{"formula": "SnCu2Tl2Te4", "sg": "Ibam", "xc": "HSE", "volume [Å³ per atom]": 31}
{"formula": "Al3Fe4Si", "sg": "P4/mmm", "xc": "r²SCAN", "density [g/cm³]": 5.82, "energy above competing phases [meV/atom]": 30, "cohesive energy [eV/atom]": 4.49, "states at Fermi level [per eV per atom]": 0.38}
{"formula": "Co3Zn2O8", "sg": "P4332", "xc": "r²SCAN", "density [g/cm³]": 5.51, "energy above competing phases [meV/atom]": 90, "cohesive energy [eV/atom]": 4.32}
{"formula": "NaErF4", "sg": "I41/amd", "xc": "r²SCAN", "volume [Å³ per atom]": 13}
{"formula": "CdRuY4", "sg": "F-43m", "xc": "r²SCAN", "energy of the cheapest swap of two unlike atoms [eV]": 0.97}
{"formula": "Mn2O(PO4)", "sg": "C2/c", "xc": "r2SCAN+U", "volume [Å³ per atom]": 12}
{"formula": "V3SiC2", "sg": "P63/mmc", "case": "iron interstitial defect", "xc": "r²SCAN", "remark": "with the framework broken", "binding energy of one added Fe atom [eV]": -1.21}
{"formula": "Ruddlesden-Popper Sr2ZrO4", "sg": "I4/mmm", "xc": "r2SCAN+rVV10", "density [g/cm³]": 5.11, "energy above competing phases [meV/atom]": 39, "cohesive energy [eV/atom]": 6.48}
{"formula": "ZnAg2SiO4", "sg": "Pc", "case": "copper interstitial defect", "xc": "r2SCAN, against HSE06's band edges", "defect's deepest level, from the nearer band edge [eV]": 0.64}
{"formula": "GeSbTe3", "sg": "R-3", "xc": "r2SCAN+rVV10", "binding energy of a hydrogen-like acceptor [meV]": 9.0, "orbital radius of a hydrogen-like acceptor [Å]": 22.0, "binding energy of a hydrogen-like donor [meV]": 1.4, "orbital radius of a hydrogen-like donor [Å]": 153.6, "static permittivity that screens a point charge": 34.1}
{"formula": "Zn2CuCa2P3", "sg": "P63/mmc", "xc": "HSE", "theoretical least direct gap [eV]": 1.27}
{"formula": "CdI2-type titanium ditelluride", "xc": "r2SCAN+rVV10", "exfoliation energy [meV/Å²]": 22.5}
{"formula": "Zr5BN4(001) surface", "sg": "I4/m", "xc": "the study of adsorption in HSE06 (starting from r2SCAN's structures)", "adsorption energy of H by HSE06 [eV]": -0.31}
{"formula": "indium monosulfide (InS)", "sg": "Pnnm", "case": "indium-site chromium", "xc": "the study of a defect (r2SCAN, against HSE06's band edges)", "defect's formation energy in mid-gap, under the growth that favours it [eV]": 1.60}
{"formula": "BiHoSe3", "sg": "R3m", "xc": "r2SCAN+rVV10", "volume [Å³ per atom]": 28}
{"formula": "Ta4GeB(110) surface", "sg": "P4/mcc", "xc": "r²SCAN", "work function [eV]": 4.0}
{"formula": "silicon phosphide (SiP)", "sg": "P63/mmc", "xc": "HSE", "theoretical least direct gap [eV]": 2.38, "experiment": "SiP (Cmc21): band gap 1.71 eV"}
{"formula": "GaInN2", "sg": "Pna21", "xc": "r2SCAN, harmonic", "lowest optical phonon at Γ (negative if imaginary) by r2SCAN [cm⁻¹]": 102, "highest phonon at Γ without the LO shift by r2SCAN [cm⁻¹]": 666, "lowest phonon among the waves that double the cell (negative if imaginary) by r2SCAN [cm⁻¹]": 77, "most imaginary phonon (negative, or 0 if there is none) by r2SCAN [cm⁻¹]": 0, "top of the phonon spectrum by r2SCAN [cm⁻¹]": 681, "mean phonon frequency by r2SCAN [cm⁻¹]": 375}
{"formula": "W2Ti2C3(101) surface", "sg": "C2/m", "xc": "r²SCAN", "work function [eV]": 4.1}
{"formula": "langasite-type SnGa5La3O14", "xc": "GGA-PBEsol", "electronic permittivity": 4.16, "lowest optical vibration at Γ [cm⁻¹]": -32, "highest vibration at Γ, with the longitudinal shift [cm⁻¹]": 728}
{"formula": "trititanium pentoxide (Ti3O5)", "sg": "C2/m", "case": "(010)-oriented surface", "xc": "r²SCAN", "surface energy [J/m²]": 1.1}
{"formula": "CaSn3O4", "sg": "P-62c", "xc": "DD-r2SCANH with spin-orbit coupling", "excess of the least direct gap over the band gap by DD-r2SCANH [eV]": 0.01}
{"formula": "TeS4O14", "sg": "P21/c", "xc": "r²SCAN", "volume [Å³ per atom]": 14}
{"formula": "bismuth selenite (Bi2(SeO3)3)", "sg": "P21/c", "xc": "r²SCAN", "bulk modulus [GPa]": 29}
{"formula": "AlCd2CuS4", "sg": "Pmn21", "xc": "HSE06+D3", "theoretical least direct gap [eV]": 2.51, "theoretical band gap with spin-orbit coupling [eV]": 2.50, "density [g/cm³]": 4.38, "energy above competing phases [meV/atom]": 12}
{"formula": "PdNi2Sb6", "sg": "P-31m", "xc": "r2SCAN+rVV10", "net magnetic moment [μB per atom]": 0.0}
{"formula": "La32SiN31", "sg": "Pm-3m", "xc": "r²SCAN", "formation energy [eV per atom]": -1.5}
{"formula": "VLa3Si6O18", "sg": "P1", "xc": "r²SCAN", "bulk modulus [GPa]": 76}
{"formula": "Zn9Ni2Y3", "sg": "Immm", "xc": "r²SCAN", "volume [Å³ per atom]": 17}
{"formula": "Co4Cr", "sg": "I4/m", "xc": "r²SCAN", "density [g/cm³]": 8.56, "energy above competing phases [meV/atom]": 164, "cohesive energy [eV/atom]": 4.32, "states at Fermi level [per eV per atom]": 1.02}
{"formula": "Al2Mo3C(110) surface", "sg": "P4132", "xc": "RPBE", "adsorption energy of whole N2 in RPBE [eV]": -0.68}
{"formula": "Chevrel phase Mo6HoSe8(11-20) surface", "xc": "r²SCAN", "work function [eV]": 5.2}